Task: estimate the HSE06 result for CuAs2O6 (space group C2/m).
Answer: calculated minimum direct band gap 3.67 eV, ρ 5.74 g cm⁻³ and energy above the convex hull of competing phases 0 meV/atom

Task: estimate the HSE06 result for ZnAl2O4 spinel (space group Fd-3m).
Answer: calculated minimum direct band gap 5.99 eV, ρ 4.62 g cm⁻³ and energy above the convex hull of competing phases -70 meV/atom
In experiments on ZnAl2O4 (Fd-3m), the density is 4.58 g/cm³ (293 K).

Task: estimate the HSE06 result for inverse spinel zinc orthostannate (space group P4122).
Answer: calculated minimum direct band gap 3.26 eV

Q: What does HSE06 give for Pb2CdO2I2 (space group C2/m)?
A: The calculated minimum direct band gap is 3.23 eV.

Q: What does HSE06 give for Sr2HfS4 (space group Pbam)?
A: The calculated minimum direct band gap is 2.44 eV, the calculated Eg (with SOC) is 2.43 eV, the ρ is 4.58 g cm⁻³ and the energy above the convex hull of competing phases is 13 meV/atom.

Task: estimate the HSE06 result for AlSiCN (space group P3m1).
Answer: calculated minimum direct band gap 5.36 eV

Q: What does HSE06 give for Sr2ZnS3 (space group Pnma)?
A: The calculated minimum direct band gap is 3.37 eV.

Q: What does HSE06 give for Cs2Mg3SnP4 (space group P-3m1)?
A: The calculated minimum direct band gap is 1.32 eV and the ρ is 3.46 g cm⁻³.

Q: What does HSE06 give for Li2AgF4 (space group C2/c)?
A: The calculated minimum direct band gap is 2.93 eV and the calculated Eg (with SOC) is 2.86 eV.

Q: What does HSE06 give for DyCu3S3 (space group R-3) (remark: 4f levels left out)?
A: The calculated minimum direct band gap is 2.50 eV and the calculated Eg (with SOC) is 2.18 eV.
Experiment gives DyCu3S3 (trigonal, P-3) a band gap of 1.6 eV (conductivity).

Q: What does HSE06 give for MgAlBO4 (space group Pnma)?
A: The calculated minimum direct band gap is 8.38 eV.

Task: estimate the HSE06 result for BaCaPrBiO6 (space group P-1) (remark: 4f levels left out).
Answer: calculated minimum direct band gap 3.82 eV

Q: What does HSE06 give for tricalcium uranate (Ca3UO6) (space group R-3)?
A: The calculated minimum direct band gap is 4.16 eV.

Task: estimate the HSE06+D3 result for In2SiS (space group I-42d).
Answer: calculated minimum direct band gap 1.44 eV, calculated Eg (with SOC) 1.42 eV, ρ 4.60 g cm⁻³ and energy above the convex hull of competing phases 146 meV/atom

Q: What does HSE06 give for Ba2O(OH)2 (space group C2/m)?
A: The calculated minimum direct band gap is 4.64 eV.

Q: What does HSE06 give for La2BeGa2O7 (space group P-421m)?
A: The calculated minimum direct band gap is 5.53 eV, the calculated Eg (with SOC) is 5.50 eV, the ρ is 5.63 g cm⁻³ and the energy above the convex hull of competing phases is 35 meV/atom.

Task: estimate the HSE06 result for magnesium sulfate (MgSO4) (space group Cmcm).
Answer: calculated minimum direct band gap 7.87 eV

Task: estimate the HSE06 result for Cd4TeSe3 (space group Pmm2).
Answer: calculated minimum direct band gap 1.28 eV and calculated Eg (with SOC) 1.14 eV

Q: What does HSE06 give for Cu2HgSnSe2S2 (space group C2)?
A: The calculated minimum direct band gap is 0.53 eV and the calculated Eg (with SOC) is 0.50 eV.

Q: What does HSE06 give for YMoN3 (space group Pna21)?
A: The calculated minimum direct band gap is 2.20 eV and the calculated Eg (with SOC) is 2.08 eV.

Task: estimate the HSE06 result for Tl2F3 (space group C2/m).
Answer: calculated minimum direct band gap 2.85 eV and calculated Eg (with SOC) 2.35 eV

Task: estimate the HSE06 result for silver tricyanomethanide (AgC4N3) (space group Ima2).
Answer: calculated minimum direct band gap 4.71 eV

Q: What does HSE06 give for Y3NbO7 (space group C2221)?
A: The calculated minimum direct band gap is 4.74 eV, the calculated Eg (with SOC) is 4.52 eV, the ρ is 5.38 g cm⁻³ and the energy above the convex hull of competing phases is 5 meV/atom.

Task: estimate the HSE06 result for LiBiBr4 (space group C2/m).
Answer: calculated minimum direct band gap 3.24 eV

Task: estimate the HSE06 result for LiAgGa2S4 (space group Pc).
Answer: calculated minimum direct band gap 3.28 eV and calculated Eg (with SOC) 3.27 eV

Task: estimate the r²SCAN+rVV10 result for Cu2PSe3 (space group P21/c).
Answer: calculated minimum direct band gap 1.06 eV and calculated Eg (with SOC) 0.83 eV

Task: estimate the HSE06 result for defect chalcopyrite CdAl2Se4 (space group I-4).
Answer: calculated minimum direct band gap 3.14 eV and calculated Eg (with SOC) 3.00 eV
When it is measured, the band gap is 3.08 eV (13 K, optical energy gap).

Task: estimate the HSE06 result for RbSeS4 (space group P-1).
Answer: calculated minimum direct band gap 1.84 eV and calculated Eg (with SOC) 1.78 eV

Task: estimate the r²SCAN+rVV10 result for BiGaS3 (space group P21/c).
Answer: calculated minimum direct band gap 2.01 eV

Q: What does HSE06 give for Ag2HgSiO4 (space group Fmm2)?
A: The calculated minimum direct band gap is 1.43 eV, the calculated Eg (with SOC) is 0.99 eV, the ρ is 7.22 g cm⁻³ and the energy above the convex hull of competing phases is 64 meV/atom.

Task: estimate the HSE06 result for CaMgS2 (space group R-3m).
Answer: calculated minimum direct band gap 4.71 eV

Task: estimate the HSE06 result for BaTiN2 (space group P4/nmm).
Answer: calculated minimum direct band gap 2.02 eV, calculated Eg (with SOC) 1.79 eV, ρ 5.60 g cm⁻³ and energy above the convex hull of competing phases -123 meV/atom